Calculated properties

With RPBE, we obtain for Ba2CoWO6 in Fm-3m a calculated band gap of 0.31 eV. Experimentally, Ba2CoWO6 (Fm-3m) has an optical gap of 2.32 eV (powder, surface photovoltage at room temperature).

Calculations on orthorhombic LiGaSe2 (r2SCAN-optimized structure) with G0W0 from r2SCAN, plus r2SCAN's shift by spin-orbit coupling yield a calculated band gap of 3.68 eV. Experimentally, LiGaSe2 (Pna21) has a band gap of 3.3 eV (powder, diffuse reflectance).

With LAK, we obtain for CrCl2 in Pnnm a calculated band gap of 1.71 eV.

Calculations on c-Zr3N4 with BLYP yield a calculated band gap of 0.97 eV. Experiment gives it a band gap of 1.6 eV (cubic Th3P4 type, direct; spectroscopy combined with theory, soft X-ray spectroscopy).

Calculations on K3Ta2AsSe11 in Cc with r2SCAN+D4 yield a calculated band gap of 1.48 eV.

Calculations on Cs2MgSn3Se8 in P2_12_12_1 with HSE06, corrected for spin-orbit coupling (remark: it relaxed far from the starting structure) yield a calculated band gap of 2.46 eV. Experimentally, it has a band gap of 1.92 eV (orthorhombic).

Calculations on rhombohedral BiI3 in R-3 with BLYP (remark: it relaxed far from the starting structure) yield a calculated band gap of 2.40 eV. As measured, BiI3 (R-3) has a band gap of 1.73 eV (trigonal layered, bulk).

Calculations on RbAg2SbS4 in P3_221 (geometry optimized at the r²SCAN+rVV10 level) with CAM-B3LYP yield a calculated band gap of 4.38 eV.

Calculations on InI in Cmcm with DFT (r2SCAN) yield a calculated band gap of 1.52 eV.

With B3LYP, we obtain for pyrite-type MnS2 a calculated band gap of 2.72 eV. In experiments on it, the band gap is 2.0 eV (approximate value quoted from Zhou et al.).

With G0W0 from r2SCAN, plus r2SCAN's shift by spin-orbit coupling, we obtain for BaPd(IO3)4 in P1 (r2SCAN-optimized structure) a calculated band gap of 4.08 eV. Experimentally, it has a band gap of 1.97 eV (UV-vis diffuse reflectance).

Calculations on TbInO3 in P63cm with rVV10 (remark: 4f levels left out) yield a calculated band gap of 1.85 eV.